First-principles data

orthorhombic In$_{4}$Ga$_{2}$PAs$_{5}$ (Pmm2), neutral arsenic vacancy (site 2 of 5), 24-site supercell, all Δμ = 0 relative to the elemental phases by DFT-PBEsol -> formation energy E$_{f}$ 2.35 eV
rhombohedral Pd$_{2}$NiAu (R$\bar{3}$m), (11$\bar{2}$0) surface, slab thickness = 4.1 Å by DFT-HSE06 (remark: doubtful: the cells may be in different spin or electronic states, so their differences needn't come from the stated change) -> work function Φ 4.69 eV
Co2FeAl (Fm-3m) by LAK -> electronic DOS in a window of about ±0.4 eV centered on the Fermi energy 0.609 states/eV per atom, spin polarization near the Fermi level -43.47 %, largest local magnetic moment (spin contribution) 3.012 μB [lab value: CoFe0.5Al0.5 (Pm-3m): ordered moment 2.68 μB (film, 10 nm, for Fe, 300 K, XMCD sum rules)]
hexagonal Mg$_{3}$Y$_{3}$CuGe$_{2}$ (P$\bar{6}$2m), neutral yttrium vacancy, 27-site supercell, all Δμ = 0 relative to the elemental phases by r²SCAN+D3(BJ)-ATM -> formation energy E$_{f}$ 3.26 eV